Simulation summary

Crystal, Space group, System, Theory, Remark, Result, observed
fcc Co, -, -, GGA-PBE, -, density of states within about 0.4 eV of the Fermi energy 1.153 states/eV per atom; spin polarization around the Fermi energy -68.01 %; largest on-site spin moment 1.642 μ_B, "Co (cubic close-packed (fcc), nanocrystalline, Fm-3m): ordered moment = 1.8 μB (film, 21.6 nm, for Co, 300 K, SQUID magnetometry)"
TiNbGe4, F222, "Ta substituting for Ti, 25% Ta", MS2, -, density of states within about 0.4 eV of the Fermi energy 0.364 states/eV per atom, -
trigonal SnGe2Se2Te, "P3m1, #156", -, GGA-PBE, -, mean atomic volume 27 Å³ per atom, -
PtS2, -, "Al substitutional on Pt in a sheet, Al doping level: 25%", GGA-PBEsol, "doubtful: the moment doesn't fit the electron count, so bands are partly filled on this k-mesh", total spin magnetic moment of the cell 0.503 μ_B; largest on-site spin moment 0.043 μ_B, -
(110)-oriented B1 MgO surface, -, 10.5 Å thick, PET-OMAD-S (machine-learned potential), -, surface energy γ 2.3 J/m², "MgO (Fm-3m): mean surface energy = 1 J/m² (298 K, in vacuum)"
monoclinic Sc2TaNbO8, "C2, #5", -, MACE-MPA-0 (machine-learned potential), -, bulk modulus B0 145 GPa, -
monoclinic ordered Ta0.5Nb0.5N, "Pc, #7", -, rSCAN, -, mean atomic volume 11 Å³ per atom, -
triclinic Bi2Sb2Se3Te3, "P-1, #2", -, PBE+D3(BJ), -, calculated gap between the highest occupied and lowest unoccupied levels 0.064 eV, -
trigonal TaSiC2, "P3m1, #156", "As substitutional on C (next to 4 Ta), 1/16 substitution", GGA-PBEsol, -, "unit-cell edge length a 3.189 Å; length of lattice vector c 11.20 Å; ⟨dNN⟩ (dopant site, 4-fold coordination) 2.473 Å; ΔV/V (per-atom volumes) 1.356 %", -
NbSiC2, R3m, -, GGA-PBE, -, DOS at the Fermi level 0.500 states/eV per atom; mean Fermi speed 3.326 10⁵ m/s, -
monoclinic ordered W0.5Mo0.5O3, "P21/m, #11", -, rev-vdW-DF2, -, unit-cell edge length a 3.841 Å; lattice constant b 3.738 Å; length of lattice vector c 14.21 Å; conventional unit cell angle β 91.67 °, -
(100)-oriented perovskite YTiO3 surface, -, 8.6 Å thick, GGA-PBE, -, net magnetization 0.2 μ_B/atom, -
8H-SiC, -, "B substitutional on C (site 3 of 4), B doping level: 3.12%", GGA-PBE, -, "unit-cell edge length a 3.104 Å; length of lattice vector c 20.36 Å; ⟨dNN⟩ (dopant site, 4-fold coordination) 1.956 Å; ΔV/V (per-atom volumes) 0.680 %", -
tetragonal PbCdSe2, "P4/mmm, #123", -, DFT-LDA, -, unit-cell edge length a 4.118 Å; length of lattice vector c 5.800 Å; mass density 8.061 g cm⁻³; ⟨dNN⟩ 2.900 Å; average distance from Se to its 6 nearest neighbors 2.908 Å, -
monoclinic ScNbO4, "P21, #4", "neutral O monovacancy (next to 1 Nb), relative to the pure elements, supercell of 24 atoms", GGA-PBE, -, energy of formation 5.1 eV, -
hexagonal AgIn3, "P63/mmc, #194", "Mn substitutional on Ag, 1/6 substitution", PW91, -, density of states within about 0.4 eV of the Fermi energy 0.456 states/eV per atom; spin polarization around the Fermi energy -12.13 %; total spin magnetic moment of the cell 3.702 μ_B; largest on-site spin moment 3.934 μ_B, -